Calculated properties

According to DFT-PBE, MnFeGe₄ (#97) ((100) biaxial strain, ε_∥ = +2%, ε_⊥ = 0) has a near-Fermi-level density of states (DOS, window half-width ≈ 0.2 eV) of 0.532 states/eV per atom, a spin polarisation in the vicinity of the Fermi level of -27.24 % and a largest local magnetic moment (spin contribution) of 1.910 Bohr magnetons.
At the DFT-PBEsol level, MnTiN₂ (#194) (remark: not the ground state) shows a near-Fermi-level density of states (DOS, window half-width ≈ 0.2 eV) of 0.716 states/eV per atom, a spin polarisation in the vicinity of the Fermi level of 9.21 % and a largest local magnetic moment (spin contribution) of 2.175 Bohr magnetons.
According to r2SCAN+D4, HgGa₅ (#187) has a near-Fermi-level density of states (DOS, window half-width ≈ 0.2 eV) of 0.366 states/eV per atom.
At the DFT-PBEsol level, Sn₂N₂S (#71) (remark: doubtful) shows a near-Fermi-level density of states (DOS, window half-width ≈ 0.2 eV) of 0.010 states/eV per atom.
At the revPBE level, TiW₂NbC₄ (#25) (at 5 gigapascals) shows a near-Fermi-level density of states (DOS, window half-width ≈ 0.2 eV) of 0.617 states/eV per atom.
According to DFT-r2SCAN, TiNbCu₄ (#38) (-0.5% equibiaxial strain in (001)) has a near-Fermi-level density of states (DOS, window half-width ≈ 0.2 eV) of 0.527 states/eV per atom, a strain energy of 0.535 meV/atom and an avg. in-plane stress (+ = tension) of -1.061 GPa.
According to DFT-PBE, TiCo (#187) has a near-Fermi-level density of states (DOS, window half-width ≈ 0.2 eV) of 1.390 states/eV per atom and a mean Fermi velocity ⟨v_F⟩ of 2.189 10⁵ m/s.
According to RPBE, PtNi3Ge2Si2 (Pm) (+3% biaxial strain in the (001) plane) has a near-Fermi-level density of states (DOS, window half-width ≈ 0.2 eV) of 0.278 states/eV per atom.
According to DFT-r2SCAN, δ-WN has a near-Fermi-level density of states (DOS, window half-width ≈ 0.2 eV) of 0.476 states/eV per atom and a mean Fermi velocity ⟨v_F⟩ of 7.539 10⁵ m/s.
At the DFT-PBE level, CeLaCo₂Si₂ (#99) (-1% equibiaxial strain in (001)) shows a near-Fermi-level density of states (DOS, window half-width ≈ 0.2 eV) of 1.432 states/eV per atom, a spin polarisation in the vicinity of the Fermi level of 78.71 % and a largest local magnetic moment (spin contribution) of 0.432 Bohr magnetons.
At the AM05 level, ScAu₂ (#139) shows a near-Fermi-level density of states (DOS, window half-width ≈ 0.2 eV) of 0.354 states/eV per atom and a mean Fermi velocity ⟨v_F⟩ of 5.728 10⁵ m/s.
At the DFT-PBE level, ordered Hf₀.₄Ti₀.₆N (#166) (+2% equibiaxial strain in (0001)) shows a near-Fermi-level density of states (DOS, window half-width ≈ 0.2 eV) of 0.403 states/eV per atom, a strain energy of 12.34 meV/atom and an avg. in-plane stress (+ = tension) of 9.384 GPa.
Experiment gives unstrained CrN (orthorhombic antiferromagnetic, Pnma) an ordered moment of 2.36 μB (for Cr, neutron diffraction). At the DFT-PBEsol level, CrN (#194) (constrained to the WN lattice) shows a near-Fermi-level density of states (DOS, window half-width ≈ 0.2 eV) of 0.968 states/eV per atom, a mean Fermi velocity ⟨v_F⟩ of 2.843 10⁵ m/s, a spin polarisation in the vicinity of the Fermi level of 15.87 % and a largest local magnetic moment (spin contribution) of 0.519 Bohr magnetons.
According to DFT-r2SCAN, Si3GeSn2 (P3m1) has a near-Fermi-level density of states (DOS, window half-width ≈ 0.2 eV) of 0.205 states/eV per atom.
At the DFT-PBEsol level, TiCo₂Al (#123) shows a near-Fermi-level density of states (DOS, window half-width ≈ 0.2 eV) of 0.708 states/eV per atom and a mean Fermi velocity ⟨v_F⟩ of 2.823 10⁵ m/s.
At the DFT-PBEsol level, RuAs (#62) shows a near-Fermi-level density of states (DOS, window half-width ≈ 0.2 eV) of 0.647 states/eV per atom.
According to DFT-r2SCAN, Fe₇Co (#229) (-1% equibiaxial strain in (001)) has a near-Fermi-level density of states (DOS, window half-width ≈ 0.2 eV) of 0.651 states/eV per atom, a spin polarisation in the vicinity of the Fermi level of -62.01 %, a largest local magnetic moment (spin contribution) of 2.729 Bohr magnetons, a strain energy of 1.421 meV/atom and an avg. in-plane stress (+ = tension) of -1.964 GPa.
At the DFT-PBE level, PtPd₂TiSi₄ (#6) shows a near-Fermi-level density of states (DOS, window half-width ≈ 0.2 eV) of 0.549 states/eV per atom.
At the PBE+D3(BJ) level, Zr₂TiSSe₅ (#8) (-1% strain applied along the [010] axis) shows a near-Fermi-level density of states (DOS, window half-width ≈ 0.2 eV) of 0.154 states/eV per atom, a strain energy of 0.811 meV/atom and an axial stress under uniaxial loading (tensile positive) of -1.032 GPa.
At the rev-vdW-DF2 level, Li₄Pd₂AgAl (#166) (constrained to the Li₄Au₂AgAl lattice) shows a near-Fermi-level density of states (DOS, window half-width ≈ 0.2 eV) of 0.327 states/eV per atom.
According to DFT-PBEsol, AgCuAl (#12) (+3% equibiaxial strain in (001)) has a near-Fermi-level density of states (DOS, window half-width ≈ 0.2 eV) of 0.240 states/eV per atom and an avg. in-plane stress (+ = tension) of -0.038 GPa.
At the DFT (LDA) level, ordered Ag₂S₀.₅Te₀.₅ (#166) shows a near-Fermi-level density of states (DOS, window half-width ≈ 0.2 eV) of 0.126 states/eV per atom.
At the PBE+D3(BJ) level, NbMoS₃Se (#156) (at 4.5 gigapascals) shows a near-Fermi-level density of states (DOS, window half-width ≈ 0.2 eV) of 0.429 states/eV per atom.
At the DFT-PBE level, a sheet of VS2 shows a near-Fermi-level density of states (DOS, window half-width ≈ 0.2 eV) of 0.415 states/eV per atom, a spin polarisation in the vicinity of the Fermi level of -10.32 % and a largest local magnetic moment (spin contribution) of 0.763 Bohr magnetons.
According to DFT-PBEsol, Fe2Rh3In (P-3m1) has a near-Fermi-level density of states (DOS, window half-width ≈ 0.2 eV) of 1.036 states/eV per atom, a spin polarisation in the vicinity of the Fermi level of -79.81 % and a largest local magnetic moment (spin contribution) of 3.146 Bohr magnetons.
At the DFT-PBEsol level, Pt₂PdIrSi₄ (#6) (constrained to the Pt₂PdNiSi₄ lattice) shows a near-Fermi-level density of states (DOS, window half-width ≈ 0.2 eV) of 0.225 states/eV per atom.
According to DFT-PBE, Ru₅Pt₃Ni₂ (#10) (constrained to the Fe₅Pt₃Ni₂ lattice) has a near-Fermi-level density of states (DOS, window half-width ≈ 0.2 eV) of 1.160 states/eV per atom.
According to MS2, Ir₃CdN (#221) has a near-Fermi-level density of states (DOS, window half-width ≈ 0.2 eV) of 0.840 states/eV per atom.
At the DFT-r2SCAN level, Ag₃In (#164) (-2.4% equibiaxial strain in (0001)) (remark: doubtful) shows a near-Fermi-level density of states (DOS, window half-width ≈ 0.2 eV) of 0.240 states/eV per atom and a mean Fermi velocity ⟨v_F⟩ of 12.93 10⁵ m/s.
According to LDA (VWN), CsCl-type AuMg has a near-Fermi-level density of states (DOS, window half-width ≈ 0.2 eV) of 0.281 states/eV per atom.
According to DFT (LDA), a sheet of SnSeTe (on the lattice of MoSeTe) has a near-Fermi-level density of states (DOS, window half-width ≈ 0.2 eV) of 0.368 states/eV per atom.
At the DFT-PBE level, InAs₂AlN₄ (#156) shows a near-Fermi-level density of states (DOS, window half-width ≈ 0.2 eV) of 0.113 states/eV per atom.